Computed values

When B35 FeGe (without spin polarization) is calculated with PBEsol (remark: doubtful), the D(E) averaged from about 0.4 eV below to about 0.4 eV above E$_F$ is 1.564 states/eV per atom.

We ran HSE03+SOC on PbSnSe$_2$ (R$\bar{3}$m) (+3.6% [11$\bar{2}$0] uniaxial strain) and found that its calculated bandgap is 0.0 eV.

We ran EAM (force field) on MoFe$_2$Al (I4/mmm) (+2.25% equibiaxial strain in (001), other strain components zero) (remark: doubtful) and found that its ΔE vs. the undeformed cell is 12.14 meV/atom and its average in-plane normal stress (+ tensile, − compressive) is 5.670 GPa.

We ran PBE on W$_2$Mo$_3$ (C2/m) (-1% [001] uniaxial strain) and found that its D(E) averaged from about 0.2 eV below to about 0.2 eV above E$_F$ is 0.576 states/eV per atom, its ΔE vs. the undeformed cell is 1.587 meV/atom and its σ (uniaxial, tension positive) is -3.316 GPa.

We ran GFN1-xTB (tight binding) on ZrMoS$_4$ (P$\bar{6}$m2) (remark: doubtful: it relaxed to a cell whose proportions differ from the given one's by over 8%) and found that its V/N is 19 A^3/atom.

We ran GFN1-xTB (tight binding) on SnSi$_5$C$_6$ (P3m1) (+2.4% equibiaxial strain in (0001), other strain components zero) and found that its calculated bandgap is 2.0 eV.

When unstrained Ga2SeS (alloy, P63/mmc) is measured, the electronic permittivity is 6.21 (single-oscillator fit of optical refractive index). We ran PBE+D3(BJ) on Ga$_2$SeS (P6$_3$mc) (-2% [1$\bar{1}$00] uniaxial strain) and found that its frequency of the lowest Γ-point optical mode (negative values denote imaginary frequencies) is 20.08 cm⁻¹, its ε$_∞$ (isotropic average) is 7.167 and its n$_{avg}$ (long-wavelength limit, mean over directions) is 2.677.

We ran PBEsol on Rb$_2$PbO$_3$ (Cmcm) and found that its effective mass of electrons is 0.42 m_e.

Experimentally, PbSe (Fm-3m) has a smallest direct gap of 0.29 eV (rocksalt, 300 K, direct). When clausthalite (PbSe) is calculated with PBE, the calculated E$_g$^dir is 0.435 eV.

When NaSr$_2$LaTi$_4$O$_{12}$ (P$\bar{4}$2m) (-1.6% (001) biaxial strain) is calculated with revPBE+U, the ΔE vs. the undeformed cell is 5.515 meV/atom and the average in-plane normal stress (+ tensile, − compressive) is -4.603 GPa.

In experiments on unstrained MoN (phase not stated), the band gap is 0 eV (a metal, no gap). We ran LDA on MoN (P6$_3$/mmc) (-0.8% [0001] uniaxial strain) and found that its calculated bandgap is 0.0 eV.

We ran r2SCAN on SnGe (P6$_3$mc) and found that its ΔE$_f$ is 0.0 eV atom⁻¹.

We ran HSE03 on BaFe$_2$ZrO$_6$ (P4/mmm) and found that its net magnetic moment μ is 1.0 Bohr magnetons per atom.

We ran PBE+D3(BJ) on CaCdI$_4$ (C2/m) (remark: doubtful) and found that its harmonic average of the effective mass of holes over crystal directions is 0.673 m_e.

When SiSn (F$\bar{4}$3m) is calculated with LDA, the ΔE$_f$ is 0.2 eV atom⁻¹.

When CsRbAgAsCl$_6$ (F$\bar{4}$3m) is calculated with MACE-MPA-0 (machine-learned potential), the bulk elastic modulus is 24 GPa.

When RbCdSb (P4/nmm) (+2.4% equibiaxial strain in (001), other strain components zero) is calculated with LDA (remark: doubtful), the ΔE vs. the undeformed cell is 7.523 meV/atom.

In experiments on HfSi (Pnma), a = 6.889, b = 3.772, c = 5.223 Å (diffraction, on the paper's own axes). In experiments on unstrained HfSi (FeB type, Pnma), the density is 10.27 g/cm³. When FeB-type HfSi (+1.5% (001) biaxial strain) is calculated with PBEsol, the unit cell dimension a is 6.941 Å, the lattice parameter b is 3.823 Å, the cell length c is 5.171 Å, the volumetric mass density is 10.00 g/cm3, the ⟨d$_{NN}$⟩ is 2.582 Å and the minimum first-shell coordination distance d$_{min}$ of Si is 2.479 Å.

When TlNaPb$_2$I$_6$ (P4/mmm) is calculated with PBEsol, the ΔE$_f$ is -0.7 eV atom⁻¹.

We ran LDA on chalcopyrite GaAlN$_2$ and found that its calculated E$_g$^dir is 2.943 eV.

When WCO$_4$ (F$\bar{4}$3m) (pressurized to 1.5 GPa) is calculated with PBE, the V/N is 18 A^3/atom.

We ran PBE on ZrTiO$_4$ (Cmmm) (+1.5% [001] uniaxial strain) and found that its V/N is 12 A^3/atom.

We ran r2SCAN on CsRbClI (P4mm) (remark: doubtful: it includes the strain energy of another functional's geometry) and found that its ΔE$_f$ is -2.0 eV atom⁻¹.

We ran PBE+U on NaPVO$_4$ (C2/c) and found that its ΔE$_f$ is -2.5 eV atom⁻¹.

We ran PBE+D3(BJ) on LiAsF$_4$ (C2/m) and found that its volumetric mass density is 3.327 g/cm3, its ⟨d$_{NN}$⟩ is 2.058 Å, its unit cell dimension a is 8.880 Å, its lattice parameter b is 3.292 Å, its cell length c is 5.522 Å and its β (conventional cell) is 102.6 °.

When Y$_6$ScAlN$_8$ (R$\bar{3}$m) is calculated with PBEsol, the ΔE$_f$ is -1.8 eV atom⁻¹.

As measured, Ga (orthorhombic, A11, Cmce) has a density of 5.907 g/cm³. We ran PBE on Ga (Fm$\bar{3}$m) and found that its volumetric mass density is 6.115 g/cm3, its ⟨d$_{NN}$⟩ is 2.992 Å, its unit cell dimension a is 4.231 Å and its minimum Ga–neighbor distance d$_{min}$ is 2.992 Å.

When beta-Ge$_3$N$_4$ (P6$_3$/m) is calculated with GLLB-SC, the calculated E$_g$^dir is 3.280 eV.

We ran SevenNet-0 (machine-learned potential) on Mg10AlBi (C2) and found that its bulk elastic modulus is 39 GPa.

We ran PBEsol on PtPdGeSi (Pm) (+1% (010) biaxial strain) and found that its D(E) averaged from about 0.2 eV below to about 0.2 eV above E$_F$ is 0.257 states/eV per atom, its ΔE vs. the undeformed cell is 1.945 meV/atom and its average in-plane normal stress (+ tensile, − compressive) is 1.659 GPa.

As measured, TiO2 (TiO2(B)) has a band gap of 3.0 eV (n-type). We ran HSEsol on fluorite TiO$_2$ (Fm$\bar{3}$m) and found that its calculated bandgap is 2.6 eV.

When zincblende SnC is calculated with PBE (remark: without LO-TO splitting), the highest optical phonon frequency at Γ is 536 cm⁻¹.